Calculated properties

Within DFT-r2SCAN, V2Pd3Au2 (P-1) is found to have an average volume per atom of 15 Å^3/atom.

tetragonal Mg₄IrGa (I4/mcm) was studied in DFT-r2SCAN, where its average volume per atom equals 19 Å^3/atom.

Within DFT-r2SCAN, orthorhombic TiTaN (Pnma) is found to have an average volume per atom of 13 Å^3/atom.

orthorhombic BaPd (Cmcm) was studied in DFT-r2SCAN, where its average volume per atom equals 31 Å^3/atom.

monoclinic Y₄Rh₂Zn₅ (P2/m) was studied in DFT-r2SCAN, where its average volume per atom equals 21 Å^3/atom.

Within DFT-r2SCAN, monoclinic Li₃Tb₂YSe₆ (C2/m) is found to have an average volume per atom of 23 Å^3/atom.

tetragonal KCaP (P4/nmm) was studied in r2SCAN+rVV10, where its average volume per atom equals 31 Å^3/atom.

Within r2SCAN+U, Ba2NpI8 (C2/m) is found to have an average volume per atom of 52 Å^3/atom.

Within DFT-r2SCAN, tetragonal Sr₂Pt₄Ga₃Sb (P-4m2) is found to have an average volume per atom of 21 Å^3/atom.

orthorhombic NpV₂PoO₈ (Imm2) was studied in DFT-r2SCAN, where its average volume per atom equals 14 Å^3/atom.

Within r2SCAN+rVV10, In4I4Br (C2/m) is found to have an average volume per atom of 39 Å^3/atom.

C13H10NO2P (C2) was studied in r2SCAN+rVV10, where its average volume per atom equals 10 Å^3/atom.

Within DFT-r2SCAN, hexagonal DyRh₃Si₂ (P6/mmm) is found to have an average volume per atom of 16 Å^3/atom. As measured, it has a volume of 15.38 Å³/atom (diffraction).

Within DFT-r2SCAN, tetragonal Fe₄Pd₅Pt (P4/mmm) is found to have an average volume per atom of 14 Å^3/atom.

ScGaGe (Cmcm) was studied in DFT-r2SCAN, where its average volume per atom equals 18 Å^3/atom.

Within r2SCAN+rVV10, Tl(NH3)2F (C2/c) is found to have an average volume per atom of 10 Å^3/atom.

Within DFT-r2SCAN, orthorhombic Ti₃Au₂Al₃ (Pmmm) is found to have an average volume per atom of 16 Å^3/atom.

Ta3NbMn2 (P4/mmm) was studied in DFT-r2SCAN, where its average volume per atom equals 15 Å^3/atom.

Within r2SCAN+rVV10, rhombohedral RbNa₂NpI₆ (R3) is found to have an average volume per atom of 42 Å^3/atom.

Within DFT-r2SCAN, hexagonal Sc₃Ga₄Ge₂ (P-62m) is found to have an average volume per atom of 18 Å^3/atom.

rhombohedral RaF₄ (R-3m) was studied in DFT-r2SCAN, where its average volume per atom equals 15 Å^3/atom.

monoclinic La₈Co₃Ru (Cm) was studied in DFT-r2SCAN, where its average volume per atom equals 33 Å^3/atom.

Within DFT-r2SCAN, Cs3Ta(O2)4 (I-42m) is found to have an average volume per atom of 19 Å^3/atom.

Within DFT-r2SCAN, monoclinic Mn₅As (C2/m) is found to have an average volume per atom of 14 Å^3/atom.